Simulation summary

Au₄In₂La in I4/mmm
functional: HSE12s
calculated band gap: 0.00 eV

Cd₃Se₂Te₃Zn₂ in R3m, +2.25% [1-100]/[0001] shear strain
functional: WC
calculated band gap: 0.33 eV

NaTe₃ in C2/m
functional: hybrid DFT (HSE06)
calculated band gap: 0.00 eV

SbI3 in P-31m, on the lattice of RuI3
functional: DFT (LDA)
calculated band gap: 0.51 eV
measured: unstrained SbI3 (R-3): band gap 2.1 eV (single crystal, 295 K, optical absorption)

La4Pt3Au in Pmm2
functional: hybrid DFT (HSE06)
calculated band gap: 0.00 eV

ilmenite-type cadmium titanate
functional: mBJ
calculated band gap: 4.22 eV
measured: CdTiO3 (R-3): band gap 3.98 eV (film, 125.07 nm, UV-Vis transmission)

tetragonal strontium titanate in I4/mcm, +1.5% biaxial strain parallel to (110)
functional: rev-vdW-DF2
calculated band gap: 1.78 eV
measured: unstrained SrTiO3 (perovskite, I4/mcm): band gap 3.22 eV (single crystal, 8 K, photoluminescence)

Ga₅InSe₃Te₃ in Cm
functional: DFT (r2SCAN)
calculated band gap: 1.33 eV

Cd₃SeTe₃Zn in R3m
functional: BLYP
calculated band gap: 0.22 eV

CdIn₅La in P4/mmm
functional: hybrid DFT (HSE06)
calculated band gap: 0.00 eV

Sc5Co4Sb in P4/mmm, no spin
functional: hybrid DFT (HSE06)
calculated band gap: 0.00 eV

TaMoNiAl in F-43m, +1.5% uniaxial strain along [001], other dimensions held
functional: hybrid DFT (HSE06)
calculated band gap: 0.00 eV

C₄H₁₀Se in P1, +1% biaxial strain parallel to (010)
functional: DD-r2SCANH
calculated band gap: 6.60 eV

BaBi₂Ge in Cmcm
functional: DFT (LDA)
calculated band gap: 0.00 eV

Mo2WPt6Cu3 in Cmmm, +2% biaxial strain in the (001) plane
functional: hybrid DFT (HSE06)
calculated band gap: 0.00 eV

Ag₂Se (silver selenide) in Pn-3m
functional: hybrid DFT (HSE06)
calculated band gap: 2.42 eV
measured: Ag2Se (P212121): band gap 0.2 eV (polycrystal)

TaWS2Te2 in P3m1
functional: r2SCAN+rVV10
calculated band gap: 0.00 eV

MgSe₂Te₂Zn₃ in Pmm2
functional: r2SCANh
calculated band gap: 2.29 eV

Na₂NiO₂ in Immm, -1.5% biaxial (100) strain at constant perpendicular cell length
functional: mBJ
calculated band gap: 2.69 eV

AsNOTh₂ in P3m1
functional: HISS
calculated band gap: 1.74 eV

CuTlSe2 in P-4m2
functional: hybrid DFT (HSE06)
calculated band gap: 0.00 eV

GaBi (gallium bismuthide) in I4/m, 3 GPa
functional: DFT (r2SCAN)
calculated band gap: 0.00 eV

I₄MgV in C2/m, UUD spin structure
functional: r2SCAN+D3(BJ)
calculated band gap: 2.18 eV

As₃GaIn₅Sb₃ in Pmm2, +0.75% biaxial strain parallel to (100)
functional: hybrid DFT (HSE06)
calculated band gap: 0.00 eV

YNi2O6 in P-31m
functional: TPSS
calculated band gap: 0.00 eV

As₄Si₃ in P-43m, -4.5% [111] uniaxial strain
functional: WC
calculated band gap: 0.22 eV

N₃Cl (chlorine azide) in Cmc2₁, 4 GPa
functional: HSE06+D3
calculated band gap: 3.54 eV

Cu₂GeHgSe₂Te₂ in Amm2, +3.6% [100] uniaxial strain
functional: DFT (LDA)
calculated band gap: 0.00 eV

As₅BiSe₆Te₃ in P3m1
functional: HSE06+D3
calculated band gap: 0.65 eV

Co₃Sc₄ in R-3m, in the Sc₄Ir₃ lattice
functional: DFT (PBEsol)
calculated band gap: 0.00 eV

F₉GaSc₂ in P-3m1, -2.4% [0001] uniaxial strain
functional: DFT (LDA)
calculated band gap: 6.33 eV

C₈HfSi₃W₄ in P3m1, +1.5% biaxial strain parallel to (0001)
functional: hybrid DFT (HSE06)
calculated band gap: 0.00 eV